According to GGA-PBE, K2H6SnO6 (No. 148) has a lattice constant a of 6.879 Å, a lattice constant c of 12.06 Å, a density of 3.012 g/cm³, a mean distance to the nearest neighbour of 1.306 Å and a mean distance from K to its 6 nearest neighbours of 2.778 Å. Measurements on it find a = 6.541, c = 12.813 Å (single crystal, single-crystal X-ray diffraction) and a density of 3.2 g/cm³ (trigonal).

According to GGA-PBE, the (100) face of B31 MnP (10.4 Å thick film) has a net moment of 0.94 μB per atom.

At the GGA-PBEsol level, the (001) face of CrB-type NiB (5.9 Å thick film) shows a mean distance to the nearest neighbour of 1.921 Å, a distance between the film's outermost nuclei of 4.358 Å and a shortest distance between two atoms of 1.787 Å.

At the r²SCAN level, Mg2VBr6 (P-31m) shows a largest spin moment on one atom of 2.671 μB.

According to GGA-PBEsol, Sr2ZrTiO6 (No. 225) has a volume of 12.9 Å³ per atom.

At the GGA-PBEsol level, Sn-site Al in Sn2GeSiO8 (No. 65) (1-in-4 replacement) shows a lattice constant a of 6.294 Å, a lattice constant b of 6.458 Å, a lattice constant c of 5.915 Å, a mean distance from the doped site to its 6 nearest neighbours of 1.929 Å and a change in volume per atom of -3.311 %.

According to PET-OMat-S (machine-learned potential), SrHfBi4Sb2 (No. 115) has a volume of 29.8 Å³ per atom.

According to PET-OMat-S (machine-learned potential), a neutral Zr-site vacancy in Hf3ZrC2N2 (No. 6) (32 atoms per supercell, pure elements as reference) has a defect formation energy of 4.89 eV.